We ran DFT-r2SCAN on WC-type NbN (P-6m2) (+2% uniaxial strain along [1-100]) and found that its electronic DOS in a window of about ±0.2 eV centered on the Fermi energy is 0.083 states/eV per atom, its ΔE vs. the undeformed cell is 6.700 meV/atom and its σ (uniaxial, tension positive) is 9.859 GPa. We ran DFT (LDA) on W2TeO9 (Imma) (Imma order with 67% unlike pairs) (remark: doubtful: it includes the strain energy of another functional's geometry) and found that its relative energy vs. Cmmm ordering is -13.98 meV/atom. We ran DFT-PBE on pre-perovskite PbTiO3 (No. 87) (+1% uniaxial strain along [001]) and found that its average electron effective mass is 1.09 mₑ. When Au3 Mg1 (No. 221) is calculated with DFT-r2SCAN (remark: doubtful), the avg. Fermi velocity vF is 11.20 10⁵ m/s. We ran DFT (LDA) on Pb2TiTaO6 (P4/mmm) (remark: doubtful) and found that its magnetization M is 0.00 Bohr magnetons per atom. We ran DFT-PBEsol on ordered Sn0.25Si0.25Ge0.5 (No. 160) (-1% biaxial strain in the (10-10) plane) and found that its volume per atom is 24.4 Å³ per atom. We ran DFT-PBEsol on ordered Sc0.6In0.2Ga0.2N (No. 107) (-0.5% uniaxial strain along [001]) and found that its lattice constant a is 3.167 Å, its c is 22.23 Å, its density is 5.801 g cm⁻³, its nearest-neighbor distance averaged over all atoms is 2.158 Å, its shortest Sc–neighbor distance in the first coordination shell is 2.115 Å and its longest center-to-vertex distance in the Sc coordination polyhedron is 2.323 Å. When ordered AlP0.5As0.5 (No. 160) is calculated with PET-MAD-S 1.6 (machine-learned potential), the B0 is 73 GPa. We ran DFT-PBE on Cd1 Mn1 O2 (No. 166) (at 10 GPa) and found that its avg. Fermi velocity vF is 2.434 10⁵ m/s and its highest spin moment of any atom is 4.283 μB. We ran DFT-PBEsol on As1 Mg3 P1 (No. 67) and found that its volume per atom is 22.4 Å³ per atom. When TiMnO3-II is calculated with DFT (LDA) (remark: not the ground state; doubtful: it includes the strain energy of another functional's geometry), the ΔHf is -2.59 eV per atom. In experiments on TiMnO3 (hexagonal, R-3), the formation enthalpy is -1359 kJ/mol (298 K). When TiSiO4 (I-4) is calculated with optB88-vdW (remark: doubtful: it relaxed to a cell whose proportions differ from the given one's by over 8%), the θD from the mean sound velocity is 266.6 K. We ran PET-MAD-S 1.6 (machine-learned potential) on ordered AlP0.2As0.8 (No. 160) (remark: without LO-TO splitting) and found that its ω_max(Γ) is 441 cm⁻¹. When Nb2 Re1 Ti1 (No. 10) (-2.4% biaxial strain in the (001) plane) is calculated with DFT-PBE, the volume per atom is 16.4 Å³ per atom. We ran DFT-PBEsol on Bi1 Fe1 La1 O6 Sc1 (No. 146) (-1.5% uniaxial strain along [0001]) (remark: not the ground state) and found that its highest spin moment of any atom is 3.675 μB, its ΔE vs. the undeformed cell is 0.997 meV/atom and its σ (uniaxial, tension positive) is -1.659 GPa. When Cs2NaBiF6 (Fm-3m) is calculated with optB88-vdW, the volume per atom is 19.3 Å³ per atom. In the lab, Cs2NaBiF6 (Fm-3m) shows a volume of 19.40 Å³/atom (diffraction).